Calculations on Nb₃Hf₂ (Fmmm) (+0.75% biaxial strain parallel to (100)) with GGA-PBEsol yield an average volume per atom of 19.2 Å³ per atom. With GGA-PBEsol, we obtain for GeSi₂O₆ (C222) (+0.8% biaxial strain parallel to (001)) an average volume per atom of 14.7 Å³ per atom. Calculations on Hf3Nb2N5 (R-3m) (at 12 GPa) with LDA yield an average volume per atom of 10.5 Å³ per atom. Calculations on ordered Sc₀.₆Ga₀.₄N (I4/mmm) (+2.4% biaxial strain parallel to (001)) with GGA-PBE yield an average volume per atom of 11.2 Å³ per atom. Calculations on γ-GeTe with LDA yield an average volume per atom of 26.0 Å³ per atom. As measured, GeTe (Fm-3m) has a volume of 27.27 Å³/atom (diffraction). Calculations on Ga₂CS (P3m1) (+2.4% biaxial strain parallel to (101̄0)) with LDA yield an average volume per atom of 16.0 Å³ per atom. Calculations on HgTe (P6₄22) with MACE-MPA-0 (machine-learned potential) yield an average volume per atom of 32.2 Å³ per atom. As measured, HgTe (F-43m) has a volume of 33.85 Å³/atom (diffraction). Calculations on Zr₂CaBaO₆ (P4/mmm) (under an applied pressure of 3 GPa) with rigid-ion Morse (force field) yield an average volume per atom of 14.2 Å³ per atom.